- YPtMg in P-62m, #189: LDA volume per atom 20.2 Å³ per atom
- Pb3ZrHf2O9 in Cmmm, #65: PBEsol volume per atom 14.0 Å³ per atom
- gadolinium scandium oxide (GdScO3) in Pnma, #62, (001) plane strained biaxially by +3%: PBE volume per atom 13.3 Å³ per atom [measured: unstrained GdScO3 (Pnma): volume 12.47 Å³/atom (diffraction)]
- NaSc2LiO4 in C2/m: WC volume per atom 11.0 Å³ per atom